First-principles data

crystal, space group, system, method, remark, net moment [μB per atom], measured
NbMnB2, No. 38, (001)-layered antiferromagnetic order, DFT (PBE), -, 0.00, -
K2MoCl6, No. 225, "under biaxial strain of +2.25% in the (111) plane, other dimensions fixed", DFT (PBE), -, 0.22, -
cubic perovskite KNiF3, No. 221, ε_biax = -0.75% in the (001) plane, DFT (PBE), not the ground state, 0.40, -
CsCl-type FeCo, -, -, PW91, -, 2.25, saturation moment per atom = 2.4 μB (nearly complete atomic order)
La2MoN2O2, P-6m2, -, DFT (PBEsol), -, 0.16, -
Ni3Al2, P4/mmm, +0.75% biaxial strain in the (001) plane, DFT (PBE), -, 0.02, -
cubic perovskite CaFeO3, -, -, DFT (PBE), -, 0.69, -
MnCoPdNi, No. 25, -, DFT (PBE), -, 1.60, -
TiNb2TaO8, No. 6, -, DFT (PBE), -, 0.07, -
CoNiTi2O6, No. 146, "under uniaxial strain of +3.6% in the [0001] direction, other dimensions fixed", r2SCAN meta-GGA, not the ground state, 0.50, -
HfVGeO6, P3m1, at 10 GPa, HSE06 hybrid DFT, -, 0.11, -
NaLaRu2O6, No. 38, -, DFT (PBEsol), -, 0.11, -
CaHoPd2, No. 225, ε_biax = -1.5% in the (001) plane, DFT (PBE), not the ground state, 0.90, -
L21 Co2FeAl, -, -, PBE+D2, -, 1.24, saturation moment per atom = 1.317 μB
Fe5B2Si, I4/mcm, "+1.5% uniaxial strain along [001], other dimensions held", DFT (PBE), -, 1.13, "unstrained Fe5B2Si (tetragonal Cr5B3 type, I4/mcm): saturation moment per atom = 1.133 μB (ceramic, 5 K, SQUID magnetometry)"
CrSBr, No. 59, under 2 GPa pressure, rev-vdW-DF2, -, 1.00, "CrSBr (orthorhombic layered van der Waals, Pmmn) at ambient pressure: saturation moment per atom = 0.9167 μB (single crystal, in a saturating field, magnetization)"